{"formula": "orthorhombic GeS", "case": "isolated sheet, 1 layer", "xc": "LDA", "calculated smallest direct gap [eV]": 1.683, "observed": "bulk GeS (Pnma): smallest direct gap 1.6 eV (single crystal, room-temperature absorption)"}
{"formula": "TiNbGa2", "sg": "Pmmm, #47", "xc": "LDA", "enthalpy of formation [eV/atom]": -0.43}
{"formula": "Si5C", "sg": "C2/m", "case": "neutral Si vacancy (site 3 of 5), 24-atom cell, C-rich", "xc": "PBE", "E_form [eV]": 2.68}
{"formula": "ordered HfS1.5Se0.5", "sg": "P3m1, #156", "case": "neutral sulfur interstitial (S_i), 24-atom cell, from the pure elements", "xc": "r2SCAN+D3(BJ)-ATM", "E_form [eV]": 1.31}
{"formula": "In2Sb2Se3Te3", "sg": "Cm", "case": "sheet, 1 layer", "xc": "PBE+D3(BJ)", "remark": "doubtful", "mean density of states in a window of roughly ±0.2 eV centred on E_F [states/eV per atom]": 0.062}
{"formula": "HfMoCN", "sg": "P3m1", "case": "(11-20) surface, 9.0 Å film", "xc": "PBE", "mean density of states in a window of roughly ±0.2 eV centred on E_F [states/eV per atom]": 0.581}
{"formula": "Ag2In2Se3S", "sg": "C2", "xc": "SevenNet-0 (machine-learned potential)", "enthalpy of formation [eV/atom]": -0.43}
{"formula": "CuPt-ordered In0.5Ga0.5P", "case": "neutral indium-on-phosphorus antisite defect (In_P) (next to 1 Ga and 3 In), 28-atom cell, from the pure elements", "xc": "LDA", "remark": "doubtful: it includes the strain energy of another functional's geometry", "E_form [eV]": 2.87}
{"formula": "rock-salt YN", "xc": "r²SCAN", "enthalpy of formation [eV/atom]": -2.03, "observed": "formation enthalpy -301 kJ/mol, or -1.56 eV/atom (298 K)"}
{"formula": "ordered HfSe1.5Te0.5", "sg": "P21/m, #11", "case": "neutral oxygen interstitial (O_i), 24-atom cell", "xc": "PBE+D3(BJ)", "largest host-atom relaxation distance [angstrom]": 0.838}
{"formula": "Ge3SSeTe(010) slab", "sg": "Cm, #8", "case": "6.0 Å film", "xc": "PBEsol", "ionization potential (IP) [eV]": 5.07}
{"formula": "ordered Mo0.5W0.5Te2", "sg": "C2/m, #12", "xc": "rVV10", "average interlayer spacing [angstrom]": 7.115}